compound	space group	system	functional	remark	result	measured
VW3S7Te	P3m1	neutral vacant W site (Va(W)) (site 3 of 3), 36-atom cell, from the pure elements	rVV10	-	ΔEf 5.0 eV	-
Y2ScIrGa3Ge2	Amm2	-	PET-MAD-S 1.6 (machine-learned potential)	-	arithmetic mean of the Voigt and Reuss shear moduli 60.12 GPa; Young's modulus E in the Hill approximation 147.7 GPa; Poisson's ratio (Hill) 0.228; polycrystalline longitudinal sound velocity 4.759 km/s; polycrystalline shear wave velocity 2.825 km/s; Debye temperature ΘD from the average sound velocity 350.0 K	-
Zn4Se3Te	Amm2	neutral vacant Zn site (Va(Zn)) (next to 4 Se), 32-atom cell, from the pure elements	PBEsol	-	ΔEf 2.8 eV	-
Cu2Al5	R-3m	-	r²SCAN	-	N(E) within ~0.4 eV of EF 0.328 states/eV per atom	-
Rh5Pt	P-62m	-	r²SCAN	-	lattice parameter a 4.690 Å; unit-cell edge length c 4.421 Å	-
Pt3Ba2 (1 1 0) surface	Cmce	9.7 Å film	PBEsol	-	N(E) within ~0.2 eV of EF 0.400 states/eV per atom	-
NiBaO3 (11-20) surface	P63mc	11.2 Å film	PBEsol	-	average nearest-neighbour interatomic distance 2.015 Å; slab thickness between the outermost nuclei 10.54 Å; min. internuclear distance 1.816 Å	-
MnK2Cl4Br2	I4/mmm	Mn-site Re (Re(Mn)), 1 in 4	r²SCAN+rVV10	-	net spin magnetisation per cell 12 μB; largest on-site spin moment 3.056 μB	-
LuCoO3 perovskite	Pnma	-	r²SCAN	-	atomic volume 10 Å³/atom	volume 10.01 Å³/atom (diffraction)
AuCs3O	P63/mmc	-	HSE06	-	calculated band gap 2.4 eV	-
CsCl2 (0 1 0) surface	C2/m	4.7 Å film	PBEsol	-	average nearest-neighbour interatomic distance 2.699 Å; slab thickness between the outermost nuclei 2.588 Å; min. internuclear distance 2.168 Å	-
SnIn3Sr3Ge2H3	R3	-	AM05	-	average electron effective mass 0.21 m_0	-
NbAsSe5	P21/m	2D form, 2 layers	r²SCAN	doubtful	N(E) within ~0.2 eV of EF 0.327 states/eV per atom	-
Pd2Pt4Mg2B	-	slab model of the (101) surface, about 9 Å thick ({111} on the underlying cubic axes)	BEEF-vdW	-	work function Φ 5.2 eV	-
RhIrTiMg	F-43m	Rh-site Pt (Pt(Rh)), 1 in 8	r²SCAN	-	lattice parameter a 6.158 Å; average distance from the dopant site to its 8 nearest neighbors 2.687 Å; relative variation of the volume per atom 0.435 %	-
Ga4CuPt3Y2	C222	Y-site Sc (Sc(Y)), 1 in 6	PBEsol	-	lattice parameter a 5.718 Å; lattice constant b 5.723 Å; unit-cell edge length c 10.76 Å; average distance from the dopant site to its 16 nearest neighbors 3.224 Å; relative variation of the volume per atom -1.046 %	-
Sn4Pd11Al	Amm2	close pair	r²SCAN	doubtful	binding energy Eb of the defect pair (negative for attraction) 0.608 eV	-
PtMo (1 0 1) surface	P4/mmm	6.8 Å film	r²SCAN	-	average nearest-neighbour interatomic distance 2.706 Å; slab thickness between the outermost nuclei 4.444 Å; min. internuclear distance 2.706 Å	-
Sn2Se3	P-3m1	-	optB88-vdW	-	C33 50.04 GPa; C44 7.86 GPa; Poisson's ratio (Hill) 0.341	-
In4AuPd5	P4/mmm	-	r²SCAN+SOC	-	N(E) within ~0.4 eV of EF 0.318 states/eV per atom	-
AlFe2Ge	Fm-3m	Fe-site Cr (Cr(Fe)), 1 in 16	PBEsol	-	substitution energy 0.8 eV	-
W3NbS2Se6	Imm2	neutral vacant Se site (Va(Se)) (site 3 of 3), 24-atom cell	r²SCAN+rVV10	-	N(E) within ~0.4 eV of EF 0.377 states/eV per atom	-
NbTe5	Cmcm	neutral vacant Te site (Va(Te)) (6-fold site), 36-atom cell, Nb-rich	mBEEF	doubtful: it includes the strain energy of another functional's geometry	ΔEf 0.2 eV	-
BaCdO2	Pnma	(001) surface, 11.9 Å film	optB88-vdW	-	E_vac − E_VBM 5.1 eV	-
Al6NiCo	P-6m2	Ni-site Fe (Fe(Ni)), 1 in 4	vdW-DF	doubtful: it includes the strain energy of another functional's geometry	substitution energy -0.6 eV	-
CdI2-type HfTe2	-	Hf-site Ni (Ni(Hf)), 1 in 9	HSE06	doubtful: it includes the strain energy of another functional's geometry	substitution energy 3.3 eV	-
BaBPO5	P3121	O-site N (N(O)) (next to 1 B and 1 P), 1 in 15	HSE12	-	calculated largest gap near EF 4.601 eV; calculated E_gap (HOMO-LUMO) 3.461 eV; net spin magnetisation per cell 1 μB; largest on-site spin moment 0.560 μB	-
Sn3Ta2S2Se8	P3m1	neutral vacant Se site (Va(Se)) (site 6 of 8), 45-atom cell	HSE06+D3(BJ)	-	N(E) within ~0.4 eV of EF 0.261 states/eV per atom	-
Pd12Hf2TiSc	I4/mmm	-	vdW-DF2	-	N(E) within ~0.4 eV of EF 0.186 states/eV per atom	-
B19 AuTi	-	-	r²SCAN	-	N(E) within ~0.4 eV of EF 0.751 states/eV per atom; spin polarization P close to the Fermi level 19.02 %; largest on-site spin moment 0.974 μB	ordered moment 0.15 μB (orthorhombic Pmma, for Ti, neutron diffraction)
LiNbO3-type TiMgO3	-	Ti-site Ga (Ga(Ti)), 1 in 8	r²SCAN	-	net spin magnetisation per cell 1 μB; largest on-site spin moment 0.210 μB	-
Ag2CdSiTe4	Fmm2	-	HSE06	doubtful: a label or description may not fit the structure that was computed	lattice parameter a 8.910 Å; lattice constant b 8.914 Å	-